Task: estimate the hybrid DFT (HSE06) result for trigonal Mg<sub>31</sub>TiIrV<sub>15</sub>O<sub>72</sub> [P3, trigonal].
Answer: calculated energy gap 1.74 eV

Task: estimate the hybrid DFT (HSE06) result for triclinic Bi<sub>11</sub>MnO<sub>11</sub>(SO<sub>3</sub>)<sub>6</sub>F [P1, triclinic].
Answer: calculated energy gap 3.28 eV

Task: estimate the hybrid DFT (HSE06) result for Ca4Al6O13 [I-43m].
Answer: calculated energy gap 5.56 eV

Q: What does hybrid DFT (HSE06) give for orthorhombic CdZnSeS [Pca2<sub>1</sub>, orthorhombic]?
A: The calculated energy gap is 2.24 eV.
Experimentally, Cd0.5Zn0.5S0.5Se0.5 (wurtzite, P63mc) has a band gap of 2.43 eV (film, 300 K, optical transmission).

Q: What does r2SCAN+rVV10 give for Ra4Pt2Se [R-3m]?
A: The calculated energy gap is 0.00 eV.

Q: What does G0W0 with spin-orbit coupling give for tetragonal Y<sub>3</sub>ZnPO<sub>3</sub>F<sub>2</sub> [P4/nmm, tetragonal]?
A: The calculated energy gap is 2.62 eV.

Task: estimate the DFT (r2SCAN) result for trigonal Ba<sub>3</sub>Ta<sub>2</sub>VO<sub>9</sub> [P-3m1, trigonal].
Answer: calculated energy gap 0.83 eV

Task: estimate the hybrid DFT (HSE06) result for K2MgZn5O7 [Pmn21].
Answer: calculated energy gap 2.75 eV